tetragonal AlSc4N5 (space group I4/m), +1.5% [001] uniaxial strain, lateral dimensions fixed / WC / theoretical min. direct gap 1.122 eV
BaPbTi2O6 (space group I4mm) / DFT (LDA) / theoretical min. direct gap 2.004 eV
cubic aluminium nitride (space group F-43m), +0.75% [111] uniaxial strain / DFT-r2SCAN / theoretical min. direct gap 4.817 eV [expt.: AlN (F-43m): smallest direct gap 5.93 eV (film, spectroscopic ellipsometry)]
indium triiodide, two-dimensional crystal / HSE06+D3(BJ) / theoretical min. direct gap 2.859 eV